First-principles data

Within HSE, NaBSe2 [C2/m] is found to have a computed smallest direct gap of 3.22 eV.
Within a learned potential, on a structure that the potential relaxed and DFT didn't, ScIr₂Sb [P6₃/mmc] is found to have a MLIP-relaxed volume (no DFT relaxation) of 17.71 Å³ per atom, an energy of formation ΔEf from a machine-learned interatomic potential at the geometry optimized with that potential rather than DFT of -0.592 eV/atom and an energy relative to competing phases from a machine-learning potential, on a geometry optimized with the potential but not with DFT of 158 meV/atom.
Within r²SCAN, Li₃ZnGa₆ [R3̄m] is found to have a computed bandgap energy of 0.00 eV.
Within HSE, Sr₂MgIrO₆ [C2/m] is found to have a computed smallest direct gap of 1.76 eV.
Within r²SCAN, KSiBO₄ [C2] is found to have a V/N of 12.0 Å³ per atom.
full-Heusler Pd₂MnSn was studied in r²SCAN, where its V/N equals 16.3 Å³ per atom. Experiment gives it a volume of 16.25 Å³/atom (diffraction).
Within r2SCAN+rVV10, EuCO₃ (europium(II) carbonate) [R3m] is found to have a crystallographic density Dx of 5.72 g/cm^3, a decomposition energy ΔEd (compound minus competing phases) of 26 meV/atom and a cohesive energy per atom of 6.15 eV/atom.
ScCo3C [Pm-3m] (no spin) was studied in r²SCAN, where its crystallographic density Dx equals 7.21 g/cm^3, its cohesive energy per atom equals 5.30 eV/atom and its total DOS at the Fermi energy equals 0.263 per eV per atom.
HfZr₅ [Pmmm] was studied in r²SCAN, where its formation energy equals -0.01 eV/atom.
SiClF3 [R3m] was studied in r²SCAN, where its formation energy equals -2.88 eV/atom.
Within GGA-PBEsol, inverse perovskite Lu₃InN is found to have a net magnetic moment μ of 0.00 μB per atom.
Within r²SCAN, Li2Pd3O7 [P3] is found to have an electronic part of the relative permittivity at the r²SCAN level of 6.61.
calcium ferrite-type NaAlSiO₄ was studied in r²SCAN, where its formation energy equals -2.81 eV/atom. Experimentally, NaAlSiO4 (phase not stated) has a formation enthalpy of -2092.8 kJ/mol, or -3.0986 eV/atom (298 K).
Within r²SCAN, Ba2TiVO6 [Fm-3m] is found to have a formation energy of -3.17 eV/atom.
Within r2SCANh, Tl3NbS4 [I-43m] is found to have a V/N of 28.9 Å³ per atom.
Ba₄ZnFe₄O₁₁ [I4̄] was studied in r2SCAN+U, where its maximum local moment m_max equals 3.69 μ_B, its saturation magnetization equals 0.00 T and its FM stabilisation energy against the most favourable competing order equals -143.6 meV per magnetic atom.